Calculated properties

Experimentally, Cd0.25Zn0.75S (alloy, P63mc) has a band gap of 3.2 eV (film, optical absorption). Calculations on Cd1 S4 Zn3 in P4mm, No. 99 with PBEsol yield a theoretical electronic band gap of 0.00 eV.
Calculations on Mg1 O2 Sn1 in P4mm, No. 99 with rev-vdW-DF2 yield a theoretical electronic band gap of 1.64 eV.
Calculations on Er1 In1 Li2 in Fm-3m, No. 225 with PBE yield a theoretical electronic band gap of 0.00 eV.
With r2SCAN, we obtain for Mo1 Si6 Ta1 W1 in Cm, No. 8 (+1.5% shear, axes [100] and [010]) a theoretical electronic band gap of 0.00 eV.
With B3LYP, we obtain for As1 Bi1 Li2 O6 in R3, No. 146 a theoretical electronic band gap of 3.44 eV.
Calculations on CsSr2AsI2 in P-6m2 with GW (G0W0 from PBE) yield a theoretical electronic band gap of 1.28 eV.
Calculations on KYF4 in R-3m with GW (G0W0 from PBE) yield a theoretical electronic band gap of 10.40 eV.
With LDA, we obtain for Lu4IrAuAg2 in R-3m a theoretical electronic band gap of 0.00 eV.
Calculations on Ga1 N2 Sc1 in P3m1, No. 156 (at 5 GPa) with GW (G0W0 from PBE) yield a theoretical electronic band gap of 3.22 eV.
Calculations on palladium selenate in C2/c, No. 15 with PBE yield a theoretical electronic band gap of 1.35 eV.
Experimentally, Li2O (Fm-3m) has a band gap of 8.0 eV (single crystal). Calculations on Li2O in Pn-3m with GW (G0W0 from PBE) yield a theoretical electronic band gap of 4.60 eV.
Measurements on SnS (orthorhombic, Pnma) find a band gap of 1.07 eV (ceramic). Calculations on TlI-type tin monosulfide with HSE06@PBE yield a theoretical electronic band gap of 0.66 eV.
Experimentally, unstrained MgTe (β, wurtzite, P63mc) has a band gap of 3.49 eV (direct). Calculations on wurtzite magnesium telluride in P63mc, No. 186 (uniaxial strain ε = +1.6% along [0001]) with GW (G0W0 from PBEsol) yield a theoretical electronic band gap of 3.43 eV.
With HSE06@PBE, we obtain for Ge3Sn3N8 in Pm a theoretical electronic band gap of 2.05 eV.
With PBEsol, we obtain for TaNbP2 in Pc (Pc order with 75% unlike pairs) a theoretical electronic band gap of 0.00 eV.
Experiment gives Ag2O (Pn-3m) a band gap of 1.2 eV. With GW (G0W0 from PBE), we obtain for cuprite-type silver oxide a theoretical electronic band gap of 1.01 eV.